Simulation summary

Within PBE+D3(BJ), W4SSe7 (P3m1) (+1.2% biaxial strain in the (0001) plane) is found to have a lattice parameter a of 3.303 Å, a lattice constant c of 25.30 Å, a crystal density of 9.169 g/cm³, a mean NN distance of 2.523 Å, a min. Se–1NN distance of 2.540 Å and a longest Se bond length in the first coordination shell of 2.548 Å.
Within DFT (PBE), HgSiNAs (P3m1, No. 156) is found to have a lattice parameter a of 3.760 Å, a lattice constant c of 6.323 Å, a crystal density of 6.812 g/cm³ and a mean NN distance of 2.039 Å.
TaMoS4 (Pm, No. 6) was studied in rev-vdW-DF2, where its lattice parameter a equals 5.646 Å, its cell parameter along the b axis equals 3.253 Å, its lattice constant c equals 6.302 Å, its crystal density equals 6.097 g/cm³, its mean NN distance equals 2.431 Å and its conventional unit-cell parameter β equals 107.6 deg.
Within DFT (PBE), tetragonal CuMnAs (P4/nmm, No. 129) (biaxially strained by -1.5% in the (001) plane) is found to have a lattice parameter a of 3.628 Å, a lattice constant c of 6.489 Å, a crystal density of 7.519 g/cm³, a mean NN distance of 2.463 Å, a min. Mn–1NN distance of 2.421 Å and a longest Mn bond length in the first coordination shell of 2.914 Å. In experiments on CuMnAs (P4/nmm), a = 3.82, c = 6.318 Å (film, X-ray diffraction).
TiNbMo2 (Fm-3m) was studied in DFT (PBE), where its lattice parameter a equals 6.394 Å, its crystal density equals 8.452 g/cm³ and its mean NN distance equals 2.769 Å.
CsRbZrF6 (P-3m1, No. 164) was studied in DFT (r2SCAN), where its lattice parameter a equals 6.276 Å, its lattice constant c equals 9.723 Å, its crystal density equals 4.242 g/cm³, its mean NN distance equals 2.237 Å, its min. Cs–1NN distance equals 3.006 Å and its longest Cs bond length in the first coordination shell equals 3.230 Å.
ZnTe (F-43m) (+2% biaxial strain in the (111) plane) was studied in DFT (PBE), where its lattice parameter a equals 6.241 Å, its crystal density equals 5.277 g/cm³, its mean NN distance equals 2.679 Å, its min. Zn–1NN distance equals 2.679 Å, its longest Zn bond length in the first coordination shell equals 2.710 Å and its lattice strain Δd/d0 of the (111) planes equals -1.108 %. Experiment gives unstrained ZnTe (cubic, F-43m) a density of 5.636 g/cm³ (single crystal, 298 K). Experiment gives unstrained ZnTe (sphalerite, F-43m) a = 6.108 Å.
SrPbSn2O6 (I-42m, No. 121) was studied in DFT (PBE), where its lattice parameter a equals 5.756 Å, its lattice constant c equals 8.379 Å, its crystal density equals 7.517 g/cm³, its mean NN distance equals 2.195 Å, its min. O–1NN distance equals 2.084 Å and its longest O bond length in the first coordination shell equals 2.095 Å.